First-principles data

monoclinic TaPt₃Se₈ (space group C2/m), +1.6% uniaxial strain along [001] by r2SCAN+D3(BJ) => maximum distance from Ta to its first-shell neighbors 2.606 Å, mean ε_trans -0.709 %
hexagonal Ta₂WMoSe₈ (space group P6̄m2) by LAK => electronic density of states near the Fermi level (within about 0.4 eV) 0.336 states/eV per atom
Hf2ZrMoN2 (space group Amm2) by DFT-PBEsol => softest optical mode frequency at q = 0 (negative if unstable) -31.40 1/cm
monoclinic In₂CdTe₂ (space group P2₁/m) by PET-OMAD-S (machine-learned potential) => bulk modulus K 28 GPa
trigonal HfZrSnTe₆ (space group P3m1) by DFT (LDA) => electronic density of states near the Fermi level (within about 0.2 eV) 0.315 states/eV per atom
orthorhombic KNa₄Br₅ (space group Immm) by LAK => electron effective mass 0.35 mₑ
tetragonal Li₄PtO₄ (space group I4/m) by HISS (remark: doubtful: it relaxed to a cell whose proportions differ from the given one's by over 8%) => calculated energy band gap 1.51 eV
tetragonal Ta₇Fe (space group I4/mmm) by DFT-HSE06 => electronic density of states near the Fermi level (within about 0.2 eV) 0.654 states/eV per atom
tetragonal ScPb₂TaO₆ (space group P4/mbm), -2% uniaxial strain along [100] by sX-LDA => calculated energy band gap 2.37 eV
AlB2-type YSi₂, +2.25% shear strain between [1-100] and [11-20] by DFT-r2SCAN => mean distance to the closest neighbouring atom 2.587 Å, shortest center-to-vertex distance in the Y coordination polyhedron 3.059 Å, maximum distance from Y to its first-shell neighbors 3.110 Å
tetragonal Zr₄CrC₂N₃ (space group I4mm) by HSEsol (remark: not the ground state) => magnetic moment per atom 0.28 μB per atom
CoCuP (space group F-43m), on the lattice of CoCuAs by r2SCAN+rVV10 => electronic density of states near the Fermi level (within about 0.2 eV) 0.431 states/eV per atom, Fermi-surface average of vF 6.131 10⁵ m/s, degree of spin polarisation around EF 5.55 %, maximum atom-resolved spin moment 1.475 μB
Li2O (space group Pnma), at 12 GPa by DFT-r2SCAN => mean atomic volume 6.8 Å3/atom; vs observed: Li2O (Fm-3m) at ambient pressure: volume = 8.26 Å³/atom (diffraction)
LiAs3O8 (space group C2/m) by MACE-MPA-0 (machine-learned potential) => enthalpy of formation -1.39 eV atom⁻¹
rhombohedral Cr₃Te₄ (space group R3̄) by rSCAN => calculated energy band gap 0.00 eV
Ca2ZrTiO6 (space group P4/mmm) by evGW0@PBEsol => calculated smallest valence-to-conduction band gap at the same k-point 4.490 eV, median of the optical transition energies 9.588 eV
C28H24N2O4S4 (space group P-1), at 1 GPa by HLE16 => electron effective mass 2.26 mₑ
trigonal RuTi₂O₆ (space group P312), -0.75% biaxial strain in the (0001) plane by DFT-r2SCAN => mean atomic volume 10.3 Å3/atom
trigonal Ca₂Au₂AsSb (space group P3m1), +1% biaxial strain in the (0001) plane by MACE-MPA-0 (machine-learned potential) => mean atomic volume 24.3 Å3/atom
monoclinic SnPt₂Se₆ (space group C2/m) by DFT (LDA) => calculated energy band gap 0.48 eV
triclinic C₂₃H₁₁F₅O₂S₂ (space group P1̄), at 1.5 GPa by HSE06+D3(BJ) (remark: doubtful: the cell isn't fully relaxed) => calculated smallest valence-to-conduction band gap at the same k-point 2.324 eV
cubic TiTaRe₄ (space group F4̄3m) by DFT-HSE06 => electronic density of states near the Fermi level (within about 0.2 eV) 0.914 states/eV per atom
triclinic Cd₂Hg₂SeTe₃ (space group P1) by TM (remark: doubtful: it includes the strain energy of another functional's geometry) => total energy with respect to the Amm2-ordered phase 3.199 meV atom⁻¹
Cu2MoSe4 (space group Fmm2) by r2SCAN+rVV10 => mean atomic volume 23.3 Å3/atom